Simulation summary

Compound & Symmetry & Case & Theory & Remark & Result & experiment \\
\hline
Sc$_3$InN$_4$ & C2/m, No. 12 & - & optB88-vdW & - & calculated widest gap near the Fermi level 0.749 eV; calculated gap between filled and empty levels 0.749 eV & - \\
ScInAlN$_3$ & P3m1, No. 156 & neutral $\mathrm{V_{N}}$ (next to 3 Al and 3 In), 24 atoms per supercell & DFT-LDA & - & calculated widest gap near the Fermi level 0.941 eV; calculated gap between filled and empty levels 0.000 eV & - \\
MoSSe & P$\bar{6}$m2, No. 187 & neutral $\mathrm{V_{S}}$, 24 atoms per supercell & HSEsol & - & calculated widest gap near the Fermi level 0.482 eV; calculated gap between filled and empty levels 0.482 eV & MoSSe (Janus 1H monolayer, P3m1): optical gap 1.75 eV (monolayer, 77 K, photoluminescence) \\
MgZnO$_2$ & Pmn2$_1$, No. 31 & neutral $\mathrm{Zn_{i}}$, 32 atoms per supercell & HSE06@PBE & - & calculated widest gap near the Fermi level 2.164 eV; calculated gap between filled and empty levels 2.164 eV & Mg0.5Zn0.5O (alloy): band gap 4.5 eV (film, metastable solid solution) \\
MoSeTe & P6$_3$mc, No. 186 & $\mathrm{Sb_{Se}}$, biaxial ε$_∥$ = +1% on (0001), doping level 1/8 & r2SCAN meta-GGA & - & calculated widest gap near the Fermi level 0.297 eV; calculated gap between filled and empty levels 0.000 eV & - \\
MgMnO$_3$ ilmenite & - & neutral $\mathrm{V_{Mn}}$, 40 atoms per supercell & DFT (PBEsol) & - & calculated widest gap near the Fermi level 0.640 eV; calculated gap between filled and empty levels 0.000 eV & - \\
tetragonal WO$_3$ & P4/ncc, No. 130 & - & DFT (PBEsol) & - & calculated widest gap near the Fermi level 0.949 eV; calculated gap between filled and empty levels 0.949 eV & WO3 (P21/c): band gap 2.8 eV (approximate) \\
InGa$_3$N$_4$ & P3m1, No. 156 & neutral $\mathrm{V_{N}}$ (site 1 of 4), 32 atoms per supercell & HSE03 & - & calculated widest gap near the Fermi level 1.875 eV; calculated gap between filled and empty levels 0.000 eV; net spin moment of the cell 1 μB; largest spin moment on one atom 0.103 μB & In0.25Ga0.75N (alloy, wurtzite, P63mc): band gap 2.71 eV (film, spectroscopic ellipsometry) \\
Ge$_3$Si$_5$ & Pm, No. 6 & neutral $\mathrm{Xe_{i}}$, 32 atoms per supercell & HSE03 & - & calculated widest gap near the Fermi level 0.278 eV; calculated gap between filled and empty levels 0.278 eV & - \\
SnSiO$_4$ & C222$_1$, No. 20 & - & DFT (PBEsol) & - & calculated widest gap near the Fermi level 3.022 eV; calculated gap between filled and empty levels 3.022 eV & - \\
Mg$_3$ZnO$_4$ & Pm$\bar{3}$m, No. 221 & - & DFT (PBE) & - & calculated widest gap near the Fermi level 2.423 eV; calculated gap between filled and empty levels 2.423 eV & - \\
GeSi2O6 & C2 & - & HSE06+D3(BJ) & - & calculated widest gap near the Fermi level 6.715 eV; calculated gap between filled and empty levels 6.715 eV & - \\
Al2AsP & P-4m2 & neutral P vacancy, 64-atom cell & HSE06 hybrid DFT & - & calculated widest gap near the Fermi level 1.695 eV; calculated gap between filled and empty levels 0.053 eV; net spin moment of the cell 1 μB; largest spin moment on one atom 0.005 μB & - \\
t-HfO$_2$ & - & $\mathrm{In_{Hf}}$, substitution level 1/8 & DFT (PBE) & - & calculated widest gap near the Fermi level 3.912 eV; calculated gap between filled and empty levels 0.000 eV & HfO2 (phase not stated): band gap 5.6 eV (approximate, gate dielectric) \\
AlGaN2 & P3m1 & - & PBE0 & - & calculated widest gap near the Fermi level 4.748 eV; calculated gap between filled and empty levels 4.748 eV & - \\
GeSi2 & Cm & - & DFT (PBE) & - & calculated widest gap near the Fermi level 0.511 eV; calculated gap between filled and empty levels 0.511 eV & - \\
LiGaS$_2$ & P3m1, No. 156 & neutral $\mathrm{Li_{Ga}}$, 36 atoms per supercell & HSEsol & - & calculated widest gap near the Fermi level 1.423 eV; calculated gap between filled and empty levels 0.554 eV; largest spin moment on one atom 0.542 μB & undoped LiGaS2 (orthorhombic Pna21): band gap 4.15 eV (single crystal, optical absorption) \\
InBr & Cmcm, No. 63 & $\mathrm{Cd_{In}}$, substitution level 1/12 & HSEsol & doubtful & calculated widest gap near the Fermi level 0.575 eV & InBr (Cmcm): band gap 2.13 eV (an indirect exciton gap, at 2 K, by wavelength-modulated absorption, on a single crystal) \\
SiGe & Pmma, No. 51 & - & vdW-DF-cx & - & calculated widest gap near the Fermi level 0.227 eV; calculated gap between filled and empty levels 0.227 eV & Si0.5Ge0.5 (alloy, amorphous): optical gap 1.45 eV (film, hydrogenated a-Si,Ge:H, about 50 at.% Ge, glow discharge, Tauc plot) \\
Mo$_4$Se$_5$S$_3$ & Cm, No. 8 & neutral $\mathrm{V_{Se}}$ (site 2 of 5), 24 atoms per supercell & GFN1-xTB (tight binding) & doubtful: it relaxed to a cell whose proportions differ from the given one's by over 8% & calculated widest gap near the Fermi level 0.311 eV; calculated gap between filled and empty levels 0.311 eV & - \\
cubic perovskite BaZrO$_3$ & - & $\mathrm{In_{Ba}}$, substitution level 1/7 & DFT-LDA & - & calculated widest gap near the Fermi level 1.735 eV; calculated gap between filled and empty levels 0.163 eV & undoped BaZrO3 (perovskite, Pm-3m): band gap 5.0 eV (powder, optical spectroscopy) \\
HfZrSi$_2$O$_8$ & I$\bar{4}$m2, No. 119 & - & DFT-LDA & - & calculated widest gap near the Fermi level 4.577 eV; calculated gap between filled and empty levels 4.577 eV & - \\
WMoS3Se & P3m1 & neutral O interstitial, 24-atom cell & HSE06 hybrid DFT & - & calculated widest gap near the Fermi level 1.109 eV; calculated gap between filled and empty levels 1.109 eV & - \\
HfZr2TiO8 & P-42m & La substituting for Zr, 1 in 4 & DFT (PBE) & - & calculated widest gap near the Fermi level 3.314 eV; calculated gap between filled and empty levels 0.000 eV & - \\